DFT results

Compound & Symmetry & System & expt. & Functional & Result \\
\hline
triclinic Cu1 O6 V2 & P$\bar{1}$, triclinic & +1% axial strain in the [001] direction & Cu1 O6 V2 (P-1): ordered moment = 0.72 μB (for Cu, assuming one of two possible magnetic structures, extrapolated to 0 K, by neutron diffraction, on a powder) & PBEsol+SOC & largest spin moment on one atom 0.563 μB; largest orbital moment on one atom, in size 0.060 μB \\
tetragonal As1 Ta1 & I4$_1$md, tetragonal & - & - & PET-OMat-S (machine-learned potential) & energy of formation -0.53 eV per atom \\
AlB3PNAs2 & Cm & - & - & GFN1-xTB (tight binding) & volume 12.6 Å³ per atom \\
CaCuAl & P-6m2 & - & - & LDA & density of states within about 0.2 eV of the Fermi level 0.632 states/eV per atom; mean Fermi velocity 6.079 10⁵ m/s; energy relative to the P-62m structure 77.32 meV/atom \\
tetragonal La1 Os1 Si3 & I4mm, tetragonal & - & - & optB88-vdW & volume 18.8 Å³ per atom \\
orthorhombic B1 Co1 Mn1 & Ima2, orthorhombic & - & - & PBEsol & energy of formation -0.36 eV per atom \\
trigonal ordered In$_{0.75}$Al$_{0.25}$As$_{0.5}$Sb$_{0.5}$ & P3m1, trigonal & external pressure of 4 GPa & - & r2SCAN & change in volume -6.497 % \\
rhombohedral Cl6 Hg1 K2 Pb1 & R3, rhombohedral & - & - & PBEsol & elastic constant C33 27.45 GPa; elastic constant C44 6.92 GPa; Poisson's ratio (Hill average) 0.394; longitudinal speed of sound in a polycrystal 3.009 km/s; transverse speed of sound in a polycrystal 1.257 km/s; elastic Debye temperature 136.3 K \\